Fe2GeO4 (Fd-3m): calculated and measured properties

Volume. Calculations give 10.66 Å³/atom with DFT-HSE06, 9.47 Å³/atom with MS2, 11.11 Å³/atom with RPBE, 10.45 Å³/atom with r²SCAN+D4, 10.06 Å³/atom with DFT (LDA), 10.53 Å³/atom with DFT-r2SCAN, 11.26 Å³/atom with MACE-MPA-0 (machine-learned potential), 10.66 Å³/atom with PBE0, 10.43 Å³/atom with r²SCAN+rVV10, 10.54 Å³/atom with vdW-DF3-opt2, 10.58 Å³/atom with rev-vdW-DF2, 10.78 Å³/atom with DFT-PBE, 11.02 Å³/atom with revPBE and 10.37 Å³/atom with DFT-PBEsol. Measurements give 10.63 Å³/atom (diffraction).

Band gap. Calculations give 0.00 eV with DFT-r2SCAN, 0.00 eV with r²SCAN+D4, 1.46 eV with r²SCANh, 2.91 eV with PBE0, 2.15 eV with DFT-HSE06, 2.29 eV with PBEsol with its own U and V, on the r²SCAN+U structure, 0.51 eV with LAK, on the r²SCAN+U structure, 0.00 eV with optB88-vdW, 1.97 eV with G0W0@r²SCAN+U with spin-orbit coupling, on the r²SCAN+U structure, 0.00 eV with PW91, 0.00 eV with DFT-PBE, 0.00 eV with DFT (LDA), 0.00 eV with DFT-PBEsol and 1.80 eV with PBEsol+DMFT at 600 K, paramagnetic, on the r²SCAN+U structure. In the lab it is 2.3 eV (optical gap, spinel, single crystal, approximate, optical absorption edge).

Lattice constant a. Calculations give 8.543 Å with BLYP, 8.387 Å with DFT-r2SCAN, 8.093 Å with MS2, 8.453 Å with DFT-PBE, 8.421 Å with DFT-HSE06, 8.26 Å with DFT (LDA), 8.358 Å with r²SCAN+rVV10, 8.493 Å with rVV10, 8.42 Å with PBE0, 8.399 Å with rev-vdW-DF2, 8.342 Å with DFT-PBEsol, 8.626 Å with vdW-DF2, 8.366 Å with r²SCAN+D4 and 8.495 Å with BEEF-vdW. Experiment gives 8.411 Å (spinel), 8.413 Å (diffraction), 8.409 Å (spinel, natural brunogeierite) and 8.405 Å (8 K, synchrotron X-ray powder diffraction).

Density. Calculations give 5.59 g/cm³ with r²SCANh, 5.52 g/cm³ with DFT-HSE06, 5.461 g/cm³ with DFT-PBE, 5.854 g/cm³ with DFT (LDA), 5.5 g/cm³ with r²SCAN+U, 5.65 g/cm³ with r²SCAN+rVV10, 5.682 g/cm³ with DFT-PBEsol and 5.6 g/cm³ with DFT-r2SCAN. Measurements give 5.55 g/cm³ (spinel) and 5.51 g/cm³ (spinel, calculated from cell).

Bulk modulus. Calculations give 186 GPa with r²SCAN+U. Measurements give 196 GPa.

Highest zone-center phonon (calculated without LO-TO splitting). Calculations give 715 cm⁻¹ with DFT-r2SCAN and 739 cm⁻¹ with r²SCAN+U. Experiment gives 756 cm⁻¹ (Raman).